At the PBE level, orthorhombic BiK3S4 (space group #36) shows a harmonic mean of the directional hole effective masses of 1.446 m_e. According to LDA, a (001)-oriented film of ZnMg2 (about 14 Å thick, with indium in place of the outermost magnesium) (remark: doubtful) has an electronic DOS in a window of about ±0.2 eV centered on the Fermi energy of 0.386 states/eV per atom. According to PET-OMat-S (machine-learned potential), La2Pt3AuSn4 (space group Amm2) has a volume of 23.8 Å3/atom. In the lab, Cu3Se2 (P-421m) shows a formation enthalpy of -94.6 kJ/mol (powder, 298.15 K, EMF). At the vdW-DF-C09 level, Cu3Se2 (space group P-421m) (remark: doubtful: it includes the strain energy of another functional's geometry) shows a formation energy per atom of 0.01 eV per atom. When the (10-10) surface of ZnO (P63mc) is measured, the ionisation energy is 8 eV ((10-10) face). According to PBE+U, the (10-10) surface of wurtzite ZnO (space group P63mc) (5.6 Å film) has an ionization energy of 6.26 eV. According to PBEsol, orthorhombic AlIn2P2Sb (space group #44) has a volume of 26.4 Å3/atom. Experimentally, TiSrO3 (Pm-3m) has a volume of 11.91 Å³/atom (diffraction). According to SevenNet-0+D3(BJ) (machine-learned potential), tetragonal TiSrO3 (space group #99) has a volume of 12.0 Å3/atom. According to WC, the (10-10) surface of HfZr2N3 (space group P-3m1) (5.5 Å film) has a workfunction of 3.35 eV. At the MACE-MPA-0+D3(BJ) (machine-learned potential) level, a 2D slab of 12R-PbI2 (space group #166) (number of layers: 1) shows a cleaving energy of 0.19 J/m^2. According to PBE, monoclinic Ag3Na3K2Se4 (space group #8) has a mean nearest-neighbour (NN) distance of silver for a coordination number of 9 of 3.142 Å and a mean nearest-neighbour (NN) distance of sodium for a coordination number of 9 of 3.199 Å. At the PBE level, the orthorhombic Sn2Au2CuAg(100) surface (space group #71) (thickness t = 8.0 Å) shows an average distance from each atom to its closest neighbor of 2.713 Å, a geometric slab thickness excluding atomic radii of 6.048 Å and a minimum nearest-neighbour distance of 2.653 Å. According to optB88-vdW, a 2D slab of monoclinic SnTiSe4 (space group #10) (number of layers: 1) has an electronic DOS in a window of about ±0.2 eV centered on the Fermi energy of 0.240 states/eV per atom. Measurements on YScO3 (amorphous) find a band gap of 6.0 eV (film). At the r²SCAN level, a substitutional Cl impurity at the O site in rhombohedral YScO3 (space group #161) (16.7% Cl doping) shows a calculated largest E_g near the Fermi energy of 4.476 eV and a calculated occupied-unoccupied gap of 0.000 eV. According to PBEsol, a (110)-oriented film of AgLi (with a thickness of about 11 Å) has a calculated band gap of 0.00 eV. According to EAM (force field), the orthorhombic MoTa(100) surface (space group #65) (thickness t = 9.7 Å) has a surface energy per unit area of 2.49 J/m^2. At the LDA level, a substitutional Pb impurity at the In site (next to 3 As and 1 P) in monoclinic ordered In0.5Al0.5P0.25As0.75 (space group #6) (12.5% Pb doping) shows a calculated largest E_g near the Fermi energy of 0.266 eV and a calculated occupied-unoccupied gap of 0.000 eV.